According to HSE06, Ag2ZnGeSe4 in I-42m, tetragonal has a theoretical band gap of 0.8 eV. At the PBEsol level, InMoO4F in C2/m, monoclinic shows a theoretical band gap of 3.9 eV. According to HSE06, Co3Cd2B2 in Cmmm, orthorhombic has a theoretical band gap of 0.0 eV. At the r²SCAN+D3(BJ) level, SrBi2O4 in C2/m, monoclinic (-2% uniaxial strain along [001]) shows a theoretical band gap of 3.1 eV. At the ωB97X level, Sb2S2Se in R-3m, rhombohedral shows a theoretical band gap of 5.4 eV. As measured, Sb2S2Se (alloy, Pnma) has a band gap of 1.42 eV (film, optical transmission). According to RS-DDH, HfZrS2Se2 in P1, triclinic has a theoretical band gap of 1.3 eV. At the GW (G₀W₀@r²SCAN) level, KRbLaYTe2S2 in P2/m, monoclinic shows a theoretical band gap of 3.0 eV. At the HSE06 level, CaSc2AlO in P4/mmm shows a theoretical band gap of 0.0 eV. According to HSE06@PBE, zinc(II) fluoride in P4_2/mnm, tetragonal (on the lattice of MgF2) has a theoretical band gap of 6.2 eV. Experimentally, unstrained ZnF2 (P42/mnm) has a band gap of 7.0 eV. According to HISS, Ca4MgTe5 in Immm, orthorhombic has a theoretical band gap of 2.7 eV. According to HSE12+SOC, ZrSnTe4 in P3m1, trigonal has a theoretical band gap of 0.0 eV. At the HISS+SOC level, BaCuSn in P4/nmm, tetragonal (on the lattice of CaCuSn) shows a theoretical band gap of 0.0 eV. At the HSE06 level, CdBeSSe in Pmn2_1, orthorhombic (+2.4% biaxial strain in the (001) plane) shows a theoretical band gap of 2.9 eV. At the HISS+SOC level, Cs2SrF4 in I4/mmm, tetragonal (-0.5% biaxial strain in the (001) plane) shows a theoretical band gap of 8.6 eV. According to HISS+SOC, Cd4Se3Te in R3m, rhombohedral has a theoretical band gap of 0.9 eV. According to HSE06, α-elemental tantalum (+2% uniaxial strain along [001], other dimensions held) has a theoretical band gap of 0.0 eV. In the lab, unstrained Ta (Im-3m) shows a band gap of 0 eV (a metal, no gap). At the HSE06 level, Co2HfSi2 in I4/mmm (-3% biaxial strain in the (100) plane) shows a theoretical band gap of 0.0 eV. At the r2SCAN level, Ba2Bi2O2Se3 in C2/m, monoclinic shows a theoretical band gap of 1.7 eV. According to r2SCAN, YGe3 in Cmcm, orthorhombic (-2% uniaxial strain along [010]) has a theoretical band gap of 0.0 eV. According to N12-SX, In4GaP4Sb in Imm2, orthorhombic (at 1.5 GPa) has a theoretical band gap of 1.1 eV. According to PBEsol, CaAcGaO4 in I4mm, tetragonal has a theoretical band gap of 3.3 eV. At the HSE06 level, Nb4AlC2As in P-6m2, hexagonal shows a theoretical band gap of 0.0 eV. At the HSE06 level, PdAu2InSb2 in P-4m2, tetragonal shows a theoretical band gap of 0.0 eV. According to PBEsol, InGaPSb in P3m1 (-2% biaxial strain in the (0001) plane) has a theoretical band gap of 0.0 eV.